Computed values

Q: What does TM give for Ga₂S₂Te (space group R-3m, no. 166) (-3% biaxial strain in the (0001) plane)?
A: The N(E) within ~0.2 eV of E_F is 0.244 states/eV per atom.

Task: estimate the DFT-r2SCAN result for HgKCl₃ (space group Pm-3m, no. 221).
Answer: N(E) within ~0.2 eV of E_F 0.066 states/eV per atom, arithmetic mean of the Voigt and Reuss shear moduli 10.79 GPa, aggregate Young's modulus Y (VRH) 29.27 GPa, c11 56.30 GPa, c12 23.01 GPa and c44 8.01 GPa

Q: What does DFT-HSE06 give for Ag₂SrSiTe₄ (space group I222, no. 23)?
A: The V/N is 31.2 Å^3/atom.

Task: estimate the DFT-PBEsol result for Al₅Zn₃Sr₂ (space group P-4m2, no. 115) (+3% biaxial strain in the (110) plane, other dimensions held) (remark: doubtful).
Answer: N(E) within ~0.2 eV of E_F 0.372 states/eV per atom

Q: What does MS-PBEl give for PtHfO₄ (space group C2/m, no. 12)?
A: The hole effective mass (harmonic mean over directions) is 1.689 m_0.

Q: What does DFT-PBEsol give for ScCuSe₂ (space group P3m1, no. 156)?
A: The ΔH_f is -1.11 eV/atom.

Q: What does SevenNet-0 (machine-learned potential) give for TaBiBa₂O₆ (space group C2/m, no. 12)?
A: The V/N is 16.2 Å^3/atom.

Q: What does WC give for Nb₂Ta₆Ti (space group P-3m1, no. 164)?
A: The N(E) within ~0.2 eV of E_F is 1.434 states/eV per atom.

Task: estimate the DFT-PBEsol result for brownmillerite Sr2In2O5 (space group Ima2) (-1% uniaxial strain along [010]) (remark: doubtful).
Answer: hole effective mass (harmonic mean over directions) 0.716 m_0

Task: estimate the SevenNet-0 (machine-learned potential) result for SnCaBaO₄ (space group Cmc2₁, no. 36) (remark: without LO-TO splitting).
Answer: highest Γ-point phonon frequency 673 cm⁻¹

Task: estimate the rVV10 result for Mn₂BaGe₂ (space group I4/mmm, no. 139) (no spin).
Answer: N(E) within ~0.4 eV of E_F 1.568 states/eV per atom

Task: estimate the revTPSS result for MoCr5 (space group Cmmm).
Answer: N(E) within ~0.2 eV of E_F 0.670 states/eV per atom

Q: What does DFT-HSE06 give for AgRbBr₃ (space group I4/m, no. 87) (+3% uniaxial strain along [100])?
A: The computed band gap E_g is 0.00 eV.

Task: estimate the DFT-r2SCAN result for PtCoBa₂N (space group P4/mmm, no. 123) (at 6 GPa).
Answer: magnetic moment per atom 0.00 μB per atom

Task: estimate the HSEsol result for ZrCdN₂ (space group I4₁/amd, no. 141) (on the lattice of MgZrN2).
Answer: computed min. direct gap 2.764 eV

Q: What does MACE-MPA-0+D3(BJ) (machine-learned potential) give for In₂HgCu₂Se₅ (space group Cm, no. 8)?
A: The arithmetic mean of the Voigt and Reuss shear moduli is 15.66 GPa, the aggregate Young's modulus Y (VRH) is 42.99 GPa, the Poisson's ratio (Voigt–Reuss–Hill average) is 0.373, the longitudinal wave speed c_L in a polycrystal is 3.522 km/s, the polycrystalline shear wave velocity is 1.585 km/s and the Θ_D (elastic) is 181.1 K.

Task: estimate the DFT-HSE06 result for RhAuGeS₄ (space group Imma, no. 74) (-2.25% biaxial strain in the (100) plane, other dimensions held) (remark: doubtful: two programs disagree under PBEsol).
Answer: ΔE vs. the undeformed cell 15.81 meV/atom

Q: What does DFT-r2SCAN give for Sn₂Cu₂AgAu₂ (space group C2/m, no. 12)?
A: The ΔH_f is 0.05 eV/atom.

Q: What does DFT-PBEsol give for BeAg2GeSe4 (space group Ama2)?
A: The V/N is 22.8 Å^3/atom.

Experimentally, C24H18NPS (P-1) has a = 9.731, b = 9.785, c = 11.128 Å (single crystal, 293 K, single-crystal X-ray diffraction, on the paper's own axes).
Q: What does rVV10 give for C₂₄H₁₈NPS (space group P-1, no. 2) (at 2 GPa)?
A: The length of lattice vector a is 9.319 Å, the unit cell dimension b is 9.254 Å, the unit-cell parameter c is 10.55 Å, the density ρ is 1.541 g/cm³, the mean nearest-neighbour distance is 1.170 Å and the shortest center-to-vertex distance in the N coordination polyhedron is 1.417 Å.

Q: What does PET-OMat-S (machine-learned potential) give for NiLi₂Br₅ (space group Cm, no. 8) (-1.6% biaxial strain in the (010) plane)?
A: The V/N is 26.2 Å^3/atom.

Q: What does BEEF-vdW give for Sc5AgSe8 (space group I-4)?
A: The ΔH_f is -1.47 eV/atom.

Q: What does DFT-r2SCAN give for TaSn₂ScO₆ (space group Fm-3m, no. 225)?
A: The spectral reflectance at 589 nm is 24.15 %, the n at 589 nm is 2.933, the imaginary part of the refractive index at 589 nm is 0.008, the n at 193 nm is 2.001, the imaginary part of the refractive index at 193 nm is 2.311 and the absorption edge at α = 10 μm⁻¹ is 3.383 eV.

Q: What does HSE06+D3 give for BiSb₃S₂Se₂Te₂ (space group Pm, no. 6) (-1.2% uniaxial strain along [100])?
A: The V/N is 28.8 Å^3/atom.

In the lab, unstrained NbLa3O7 (Pnma) shows a volume of 14.94 Å³/atom (diffraction).
Task: estimate the PET-OMat-S (machine-learned potential) result for weberite-type NbLa₃O₇ (space group Pnma, no. 62) (+1.2% biaxial strain in the (100) plane).
Answer: V/N 15.7 Å^3/atom

Task: estimate the DFT-PBEsol result for CrPbF₆ (space group R-3, no. 148).
Answer: magnetic moment per atom 0.25 μB per atom

Task: estimate the DFT-PBEsol result for CuNi₂Ru₃ (space group P4mm, no. 99) (-0.75% biaxial strain in the (001) plane).
Answer: V/N 12.1 Å^3/atom

Task: estimate the evGW0@PBEsol result for ordered In₀.₅Ga₀.₅Te₀.₅S₀.₅ (space group Pm, no. 6) (Pm order with 0% unlike pairs).
Answer: computed band gap E_g 0.93 eV

Task: estimate the DFT-HSE06 result for RuAu4Cu3 (space group Pmmm).
Answer: N(E) within ~0.2 eV of E_F 0.262 states/eV per atom

Task: estimate the DFT-r2SCAN result for GdVO4 (space group I41/amd) (-2.4% uniaxial strain along [001]).
Answer: magnetic moment per atom 1.17 μB per atom

Task: estimate the DFT (LDA) result for In₃Np (space group Pm-3m, no. 221).
Answer: bulk elastic modulus 82 GPa

Task: estimate the MS-B86bl result for PtSiS (space group Pca2₁, no. 29).
Answer: electron band mass 0.29 m_0